| Formula | Symmetry | System | Method | Remark | Calculated electronic band gap [eV] | expt. |
|---|---|---|---|---|---|---|
| fluorite-type CoSi₂ | #225 | (111) in-plane biaxial strain of -1.5% | rSCAN | - | 0.0 | - |
| In₃B₃N₄P₂ | #156 | - | r2SCAN+rVV10 | - | 0.0 | - |
| Si₃Ge₅ | #25 | (100) in-plane biaxial strain of -0.75% | r²SCAN | - | 0.6 | - |
| VTaO₄ | #115 | - | r2SCAN0 | doubtful: the step to a band edge, which was taken from another method's bands, may not hold here | 3.9 | - |
| GeTe | Pnma | - | r²SCAN | - | 0.7 | GeTe (amorphous): optical gap = 0.5 eV (300 K, photon energy where absorption coefficient is 100 cm-1, optical absorption) |
| Cs2Sn2Cl3I3 | P-4m2 | - | HSE06@PBE | - | 0.6 | - |
| MgCd₂S₃ | #186 | +2% biaxial (101̄0) strain at constant perpendicular cell length | HSE06@PBE | - | 2.4 | - |
| HfWO₅ | #31 | - | LDA | - | 1.0 | - |
| Y2ScInN4 | I4/mmm | +2% biaxial strain in the (110) plane, other dimensions held | PBE0 | - | 1.7 | - |
| In₅AlP₄As₂ | #156 | (0001) in-plane biaxial strain of -3% | HSE06@PBE | - | 1.1 | - |
| β-NiZn | #221 | -1.2% strain applied along the [001] axis | GGA-PBE | - | 0.0 | - |
| SnMo3Te8 | Pmm2 | - | HSEsol | - | 0.0 | - |
| ZrHfN₂ | #59 | -2.25% uniaxial deformation along [010], cell otherwise fixed | GGA-PBE | - | 0.0 | - |
| IrHf₂NbO₈ | #35 | - | PBE0@PBE | - | 2.9 | - |
| WMoS₂Se₂ | #156 | (0001) in-plane biaxial strain of +4.5% | GW (G0W0 from LDA) | doubtful | 0.7 | WMoS2Se2 (alloy, P63/mmc): optical gap = 1.74 eV (nanostructure, UV-Vis absorbance) |
| defect chalcopyrite ZnGa₂Te₄ | - | - | HSE06@PBE | - | 1.6 | band gap = 1.35 eV (defect chalcopyrite, 298 K) |